Calculated properties

r2SCANh gives TiGe2O6 (space group P-31m) (in the unit cell of ZrGe2O6) a theoretical energy gap of 3.14 eV.
r2SCAN+D3(BJ) gives VSnS4 (space group R3m) a theoretical energy gap of 0.00 eV.
HSE06 hybrid DFT gives Cd2MgS2Se (space group I-4m2) (under biaxial strain of +1.6% in the (001) plane) a theoretical energy gap of 2.41 eV.
optPBE-vdW gives CdAg2SiS4 (space group I-42m) a theoretical energy gap of 0.88 eV. Measurements on CdAg2SiS4 (Pmn21) find a band gap of 2.56 eV (powder, diffuse reflectance).
DFT-LDA predicts that In4AlSb5 (space group I-4m2) (remark: doubtful: the gap is so narrow that the bands may be crossed or inverted) has a theoretical energy gap of 0.03 eV.
GGA-PBEsol gives CoRu2Mo (space group P4/mmm) (in the unit cell of TaRu2Co) a theoretical energy gap of 0.00 eV.
DFT-LDA predicts that Ga2MgSeS2Te (space group P1) has a theoretical energy gap of 1.77 eV.
GAM predicts that iridium dinitride (space group P21/c) (-0.75% uniaxial strain parallel to [100]) (remark: doubtful: the gap is so narrow that the bands may be crossed or inverted) has a theoretical energy gap of 0.04 eV.
MN12-SX predicts that 4H hexagonal metallic silver (under biaxial strain of +1% in the (0001) plane) has a theoretical energy gap of 0.00 eV. In the lab, unstrained Ag (Fm-3m) shows a band gap of 0 eV (a metal, no gap).
DD-r2SCANH predicts that Al3ScN4 (space group Amm2) (-2.4% uniaxial strain parallel to [010]) has a theoretical energy gap of 4.69 eV.
TASK predicts that cesium monoxide (space group Fm-3m) (in the unit cell of Rb2O) has a theoretical energy gap of 3.34 eV. In the lab, Cs2O (R-3m) shows a band gap of 2.0 eV (n-type).
HSEsol gives Hf4C2AsTe (space group P-6m2) a theoretical energy gap of 0.00 eV.
HSE06 hybrid DFT predicts that Hf4AsGaN2 (space group P-6m2) (on the lattice of Hf4AuGaN2) has a theoretical energy gap of 0.00 eV.
HSE06 hybrid DFT predicts that RhAgSe2 (space group R3m) has a theoretical energy gap of 0.67 eV.
r2SCAN0 gives Mn2ZrO6 (space group P-31m) (external pressure of 7.5 GPa) (remark: not the ground state) a theoretical energy gap of 4.72 eV.
vdW-DF-C09 predicts that scheelite-type BaMoO4 (space group I41/a) has a theoretical energy gap of 3.86 eV. Experimentally, BaMoO4 (I41/a) has an optical gap of 4.5 eV (scheelite, powder, ball-milled 5 h at 500 rpm, crystallite size 24 nm, UV-Vis absorption).
GGA-PBEsol predicts that Al2Ga2P3Sb (space group C2) has a theoretical energy gap of 1.00 eV.
GGA-PBEsol predicts that GaPSSe3 (space group P1) (+1.5% biaxial strain in the (001) plane) has a theoretical energy gap of 1.38 eV.
evGW0@r2SCAN predicts that GaCu2BSe4 (space group I-4) has a theoretical energy gap of 1.92 eV.
evGW0@r2SCAN gives Ga2Se3 (space group I41md) (+1.2% biaxial strain in the (001) plane) a theoretical energy gap of 3.33 eV. In experiments on unstrained Ga2Se3 (Cc), the band gap is 2.28 eV (optical absorption edge).
M05-2X predicts that CuBiSeO (space group P4/nmm) (external pressure of 3 GPa) has a theoretical energy gap of 4.25 eV. Measurements on CuBiSeO (ZrSiCuAs type, P4/nmm) at ambient pressure find a band gap of 0.8 eV (approximate).
vdW-DF2 gives ZrGeO4 (space group I41/a) a theoretical energy gap of 3.39 eV.
HSE06 hybrid DFT gives Ga4Al3P4As3 (space group R3m) a theoretical energy gap of 1.94 eV.
mBEEF gives Nb2HfC2 (space group C2/m) a theoretical energy gap of 0.00 eV.
r2SCAN meta-GGA gives PdCoMn4 (space group P4/mmm) (remark: doubtful: it relaxed to a cell whose proportions differ from the given one's by over 8%) a theoretical energy gap of 0.00 eV.
HSE06 hybrid DFT predicts that Fe3GaAl2 (space group P4/mmm) (-3.6% biaxial strain in the (001) plane, other dimensions held) has a theoretical energy gap of 0.00 eV.
HSE06 hybrid DFT predicts that Zr2Cu (space group C2/m) has a theoretical energy gap of 0.00 eV. Measurements on Zr2Cu (I4/mmm) find a band gap of 0 eV (a metal, no gap).
GGA-PBEsol predicts that AgPt2B (space group R3m) has a theoretical energy gap of 0.00 eV.
HSE06 hybrid DFT gives Pb4SSe2Te (space group P2/m) a theoretical energy gap of 0.63 eV.
M06-SX gives HgCuAgGeS4 (space group I-4) a theoretical energy gap of 1.39 eV.
HSE06 hybrid DFT predicts that Be2Hg2ZnS5 (space group I-4m2) has a theoretical energy gap of 2.08 eV.
HSE06 hybrid DFT gives ScTlSnBr6 (space group P312) (-1.5% uniaxial strain along [1-100]) a theoretical energy gap of 3.49 eV.